Calculated properties

beta-cristobalite SiO2 (space group I-42d)
functional: GGA-PBEsol
remark: without LO-TO splitting
highest zone-center phonon frequency: 1093 cm⁻¹
observed: SiO2 (rutile (stishovite), P42/mnm): highest zone-centre phonon 967 cm⁻¹ (Raman scattering)

zinc-blende GaAs (space group F-43m)
functional: GFN1-xTB (tight binding)
volume: 24.1 Å³ per atom
observed: volume 22.59 Å³/atom (diffraction)

Ag (space group Fm-3m, No. 225), under 15 GPa
functional: GGA-PBEsol
electron-phonon coupling constant λ: 0.093
electrons' mean free path at 300 K: 67.58 nm
observed: Ag (Fm-3m) at ambient pressure: electron–phonon coupling constant 0.11 (tunnelling)

Hf2CN (space group P4/mmm, No. 123)
functional: DFT-LDA
density of states within about 0.2 eV of the Fermi level: 0.215 states/eV per atom
mean Fermi velocity: 9.133 10⁵ m/s
shear modulus (Hill average): 212.2 GPa
Young's modulus (Hill average): 510.9 GPa
elastic constant C11: 559.1 GPa
elastic constant C12: 189.9 GPa